Computed values

Crystal & Space group & Case & Theory & Remark & Result & experimental value \\
\hline
TiPdSi2 & Pmn21 & (100) surface, 3.9 Å film & GGA-PBE & - & DOS within ~0.2 eV of E$_F$ 0.820 states/eV per atom & - \\
GaAl4P5 & Imm2 & - & r²SCAN+rVV10 & - & volume 20.4 Å³/atom & - \\
MoSSe & P-3m1 & sheet, 1 layer & SCAN & - & computed minimum vertical band gap 1.763 eV & - \\
CaSn & Cmcm & - & LDA & - & volume 28.1 Å³/atom & - \\
TaGeSi & C2 & - & GGA-PBEsol & - & lattice parameter a 4.854 Å; unit-cell parameter b 8.418 Å; unit-cell parameter c 6.651 Å; crystal density 10.33 g/cm3; mean distance to the closest neighbouring atom 2.599 Å; β (conventional cell) 90.17 ° & - \\
FePtSi$_2$ (001) & P2$_1$ & 9.4 Å film & GGA-PBE & doubtful & computed band gap E$_g$ 0.00 eV & - \\
La$_2$Mn$_3$Ir$_3$Ge$_4$ & P2/m & In$_{Ge}$ defect, 25% In & GGA-PBEsol & - & lattice parameter a 5.503 Å; unit-cell parameter b 7.933 Å; unit-cell parameter c 5.503 Å; mean distance between the dopant and its 6 nearest neighbours 2.631 Å; relative variation of the volume per atom 4.343 % & - \\
YScN$_2$ (110) & P4/mmm & 21.3 Å film & WC & doubtful: it includes the strain energy of another functional's geometry & surface energy σ 1.14 J m-2 & - \\
RhCo (11$\bar{2}$0) & R$\bar{3}$m & 4.0 Å film & AM05 & doubtful: it includes the strain energy of another functional's geometry & surface energy σ 2.83 J m-2 & - \\
ordered Si$_{0.25}$Ge$_{0.75}$S$_2$ & C2 & neutral V$_{S}$ defect (site 3 of 4), 24-atom cell, from the pure elements & optB86b-vdW & doubtful: it includes the strain energy of another functional's geometry & formation enthalpy 1.94 eV & - \\
GeSi$_2$ & P3m1 & neutral V$_{Si}$ defect (site 6 of 8), 36-atom cell, Si-rich & GGA-PBEsol & - & formation enthalpy 3.17 eV & - \\
ε-FeSi-type NiSi & - & - & GGA-PBEsol & - & volume 11.2 Å³/atom & NiSi (Pnma): volume = 12.10 Å³/atom (diffraction) \\
SrPbZrTiO$_6$ & Pmm2 & - & rSCAN & - & harmonic average of the effective mass of holes over crystal directions 0.575 m_0 & - \\
LiCoAs & P4/nmm & neutral V$_{Co}$ defect, 24-atom cell & WC & doubtful & DOS within ~0.4 eV of E$_F$ 0.579 states/eV per atom & - \\
body-centered cubic Sr (001) & - & 16.3 Å film & r²SCAN & - & surface energy σ 0.38 J m-2 & - \\
SnSSe & Cm & nanosheet, 1 layer & PBE+D3(BJ) & - & mean distance to the closest neighbouring atom 2.635 Å; thickness between the outermost atoms 3.264 Å; lattice parameter a 7.491 Å; unit-cell parameter b 12.97 Å & - \\
MoSiC$_2$ & P$\bar{4}$m2 & Sb$_{Mo}$ defect, 1 in 8 & PET-OMat-S (machine-learned potential) & - & energy of substitution 0.87 eV & - \\
beta-Si3N4 & P63/m & (0001) surface, 7.3 Å film & PBE+D3(BJ) & doubtful: it includes the strain energy of another functional's geometry & surface energy σ 3.07 J m-2 & Si3N4 (phase not stated): mean surface energy = 1.8 J/m² (clean powder surface) \\
Cs2Al2As2O7 & Imm2 & - & r²SCAN & - & lattice parameter a 5.490 Å; unit-cell parameter b 10.04 Å; unit-cell parameter c 8.909 Å; crystal density 3.932 g/cm3; mean distance to the closest neighbouring atom 1.967 Å; average distance between Cs and its 5 nearest neighbours 3.179 Å & - \\
BiSbTeSe2 & - & sheet & PBE+D3(BJ) & doubtful: it includes the strain energy of another functional's geometry & alloy formation energy referenced to the corresponding BiSbTe$_3$ and BiSbSe$_3$ sheets 17.59 meV per atom & - \\
PtNiSi2 & P4mm & (110) surface, 9.2 Å film & vdW-DF2 & - & WF 4.81 eV & - \\
KY$_2$CuS$_4$ & Cmcm & N$_{S}$ defect (next to 4 Y), 1 in 16 & GGA-PBEsol & - & lattice parameter a 3.831 Å; unit-cell parameter b 13.24 Å; unit-cell parameter c 13.49 Å; mean distance between the dopant and its 4 nearest neighbours 2.450 Å; relative variation of the volume per atom -2.552 % & - \\
alpha-LaC$_2$ & - & N$_{C}$ defect, 1 in 16 & r²SCAN & - & lattice parameter a 3.939 Å; unit-cell parameter c 6.542 Å; mean distance between the dopant and the closest atom 1.274 Å; relative variation of the volume per atom -1.010 % & - \\
1T-NiTe$_2$ & - & - & WC & doubtful: it includes the strain energy of another functional's geometry & ΔE$_f$ -0.14 eV/atom & formation enthalpy = -21 kcal/mol, or -0.304 eV/atom (298 K) \\